- hexagonal ThPtPb (P-62m): r2SCAN+rVV10 average volume per atom 24.3 Å^3/atom
- orthorhombic Pd3AlPb2Cl2 (Imm2): rev-vdW-DF2 average volume per atom 22.7 Å^3/atom
- monoclinic CaVAsO6 (Cm), ε_biax = +1% in the (001) plane: PET-OMAD-S (machine-learned potential) average volume per atom 14.7 Å^3/atom
- tetragonal YGe2TaO6 (P4/mmm), under 12 GPa: DFT-PBE average volume per atom 13.4 Å^3/atom
- monoclinic NbMoO4 (C2/m), ε_biax = -2.4% in the (010) plane: DFT-PBEsol average volume per atom 10.6 Å^3/atom
- trigonal ScGaAl2N4 (P3m1): SevenNet-0 (machine-learned potential) average volume per atom 11.8 Å^3/atom
- Pb2MgSe2Te (P-3m1): DFT-r2SCAN average volume per atom 28.1 Å^3/atom
- cubic rubidium aluminate (Fd-3m): DFT-PBE average volume per atom 16.7 Å^3/atom; vs experimental value: volume = 15.47 Å³/atom (diffraction)
- wurtzite aluminum nitride (P63mc): vdW-DF-C09 average volume per atom 10.6 Å^3/atom; vs experimental value: volume = 10.43 Å³/atom (diffraction)
- monoclinic Ge3Hf3N8 (Pm): PET-OMat-S (machine-learned potential) average volume per atom 14.8 Å^3/atom
- trigonal ordered W0.5Mo0.5Se2 (P-3m1), [11-20] axis strained uniaxially by -1.5%: PBE+D3(BJ) average volume per atom 19.6 Å^3/atom
- GeO2 (Pa-3), at 6 GPa: DFT-PBEsol average volume per atom 8.5 Å^3/atom; vs experimental value: GeO2 (P42/mnm) at ambient pressure: volume = 9.22 Å³/atom (diffraction)
- MgAg2SiSe4 (I-4): DFT-PBEsol average volume per atom 24.5 Å^3/atom
- trigonal scandium oxide (P-3m1): rigid-ion Morse (force field) average volume per atom 11.7 Å^3/atom; vs experimental value: Sc2O3 (Ia-3): volume = 11.96 Å³/atom (diffraction)
- tetragonal Pb2FeNbO6 (P4/mmm): DFT-PBE average volume per atom 13.0 Å^3/atom
- orthorhombic Ag9InSnBi (Amm2), [100] axis strained uniaxially by +1.5%: DFT-PBEsol average volume per atom 18.6 Å^3/atom
- trigonal Zn3SeTe2 (P3m1): PET-OMAD-S+D3(BJ) (machine-learned potential) average volume per atom 25.2 Å^3/atom
- cubic lead titanate (Pm-3m): LAK average volume per atom 12.5 Å^3/atom; vs experimental value: PbTiO3 (P4mm): volume = 12.63 Å³/atom (diffraction)
- tetragonal KLaRuO4 (I4mm), ε_biax = +4.5% in the (001) plane: DFT-r2SCAN average volume per atom 14.4 Å^3/atom
- orthorhombic phosphorus (Cmce), under 2 GPa: vdW-DF-C09 average volume per atom 16.9 Å^3/atom; vs experimental value: P (Cmce) at ambient pressure: volume = 19.03 Å³/atom (293 K, diffraction)
- rhombohedral PbBi2HfO6 (R32), under 6 GPa: DFT-PBE average volume per atom 15.8 Å^3/atom
- trigonal HfSSe (P-3m1), ordered P-3m1 structure with 25% unlike-atom pairs: PBE+D3(BJ) average volume per atom 22.9 Å^3/atom
- wurtzite magnesium telluride, under 3 GPa: PBE+D3(BJ) average volume per atom 30.8 Å^3/atom; vs experimental value: MgTe (P63mc) at ambient pressure: volume = 32.42 Å³/atom (diffraction)
- alpha-zirconium: DFT-r2SCAN average volume per atom 23.5 Å^3/atom; vs experimental value: volume = 23.28 Å³/atom (diffraction)
- orthorhombic CdHgSTe (Pmm2): PET-OMAD-S (machine-learned potential) average volume per atom 29.5 Å^3/atom
- hexagonal Mg14AgSb (P-6m2): SevenNet-l3i5 (machine-learned potential) average volume per atom 22.4 Å^3/atom
- tetragonal Ba2HgCoO4 (P4/mmm): DFT-PBEsol average volume per atom 17.5 Å^3/atom
- monoclinic Co2TiAl4 (Cm): DFT-PBEsol average volume per atom 13.3 Å^3/atom
- hexagonal barium germanate (P63mc): MACE-MPA-0 (machine-learned potential) average volume per atom 14.9 Å^3/atom
- HfWO4 (Pc): DFT-PBE average volume per atom 11.2 Å^3/atom
- orthorhombic Pb5HfV4O15 (Pmm2): PBE+U average volume per atom 14.6 Å^3/atom
- cubic manganese (Fm-3m): DFT-r2SCAN (remark: doubtful) average volume per atom 10.4 Å^3/atom; vs experimental value: Mn (I-43m): volume = 12.21 Å³/atom (298 K, diffraction)